First-principles data

compound  symmetry  system  method  remark  result  experiment
WTiCP  P-6m2, no. 187  arsenic replacing phosphorus (next to 6 Ti), 1 in 8  DFT-PBE  -  a 3.195 Å; lattice parameter c 11.45 Å; average nearest-neighbor distance at the 6-coordinate dopant site 2.558 Å; atomic volume change ΔΩ/Ω_0 0.725 %  -
Al6Te2SSe3  -  freestanding sheet  DFT-PBEsol  doubtful  ionization energy 5.68 eV  -
ordered Sn0.5Ge0.5Te  Pm, no. 6  -  DFT-PBE  doubtful: the gap is so narrow that the bands may be crossed or inverted  calculated electronic band gap 0.11 eV  -
ordered Sn0.5Ge0.5  P3m1, no. 156  -  DFT (r2SCAN)  doubtful  electronic DOS in a window of about ±0.4 eV centered on the Fermi energy 0.045 states/eV per atom  -
CuAuSn  I4/mmm  (001) surface, 12.8 Å film  DFT (LDA)  doubtful  electronic DOS in a window of about ±0.2 eV centered on the Fermi energy 0.415 states/eV per atom  -
Y2O3  -  (100) film, about 11 Å thick, with Se for the outermost O  DFT-PBEsol  -  E_vac − E_CBM 3.48 eV  -
orthorhombic PtSi  -  -  DFT (r2SCAN)  -  mean atomic volume 15.1 Å³ per atom  volume 14.95 Å³/atom (diffraction)
Al4TiPtCo2  Amm2, no. 38  -  vdW-DF-C09  -  electronic DOS in a window of about ±0.4 eV centered on the Fermi energy 0.663 states/eV per atom  -
ordered CaCl1.5Br0.5(11-20) surface  P-6m2, no. 187  9.4 Å film  DFT-PBEsol  -  specific surface energy 0.11 J/m^2  -
1T-HfS2  P-3m1, no. 164  freestanding sheet, 4 layers  DFT (r2SCAN)  -  E_vac − E_CBM 5.22 eV  -
Rb3Cs3Cl3I2Br  Cmm2, no. 35  -  DFT-PBEsol  -  ρ_calc 4.177 g/cc; average nearest-neighbour interatomic distance 3.517 Å; a 5.881 Å; unit-cell parameter b 17.66 Å; lattice parameter c 8.382 Å; mean separation ⟨d⟩ between bromine and its 14 closest neighbors 3.887 Å  -
GaAlIn4As4Sb2  C2, no. 5  -  DFT-PBEsol  -  ΔH_f -0.18 eV/atom  -
ferrite (Fe)  -  -  DFT (r2SCAN)  -  electronic DOS in a window of about ±0.2 eV centered on the Fermi energy 0.735 states/eV per atom; average Fermi velocity 4.418 10⁵ m/s; spin polarization P close to the Fermi level -67.22 %; largest local spin magnetic moment μ_spin 2.666 μB  ordered moment 2.175 μB (α, for Fe, 300 K, spin moment)
InN  F-43m, no. 216  -  DFT-PBE  -  mean atomic volume 16.1 Å³ per atom  InN (P63mc): volume 15.39 Å³/atom (diffraction)
Al3Hf2(100) surface  Fdd2, no. 43  4.7 Å film  DFT-PBEsol  -  electronic DOS in a window of about ±0.2 eV centered on the Fermi energy 0.818 states/eV per atom  -
Cu7Ni5Al4  P-43m  -  DFT (LDA)  doubtful: it includes the strain energy of another functional's geometry  ΔH_f -0.29 eV/atom  -
delta′-NbN  P63/mmc  (10-10) surface, 5.1 Å film  r2SCAN+rVV10  doubtful: it includes the strain energy of another functional's geometry  specific surface energy 2.67 J/m^2  -
Nb3Au2  -  (001) film, about 8 Å thick, with Cd for the outermost Au  DFT-PBEsol  -  electronic DOS in a window of about ±0.2 eV centered on the Fermi energy 0.914 states/eV per atom  -
ordered Cd0.8Zn0.2Se0.8S0.2  Cm, no. 8  -  Stillinger-Weber (force field)  -  bulk modulus K 59 GPa  -
ordered Sn0.5Ge0.5O2  Cmmm, no. 65  -  PBE+D3(BJ)  doubtful: it includes the strain energy of another functional's geometry  ΔH_f -1.51 eV/atom  -
WSe2  -  freestanding sheet  DFT-PBEsol  -  a 3.270 Å; thickness t measured between outermost atomic centres 3.350 Å  -
ordered Mg0.5Zn0.5O(10-10) surface  R-3m, no. 166  3.5 Å film  DFT (r2SCAN)  -  calculated direct gap E_g,dir 1.938 eV  Mg0.5Zn0.5O (alloy, P63mc): band gap 4.5 eV (film)
rock-salt TaC(001) surface  -  4.4 Å film  DFT-PBEsol  -  specific surface energy 2.02 J/m^2  TaC (phase not stated): mean surface energy 1.29 J/m² (1373 K)
LaSb2As3  P-6m2, no. 187  neutral interstitial hydrogen atom, 24-atom cell  DFT-PBE  -  maximum displacement of a host atom from its unrelaxed position 0.074 Å  -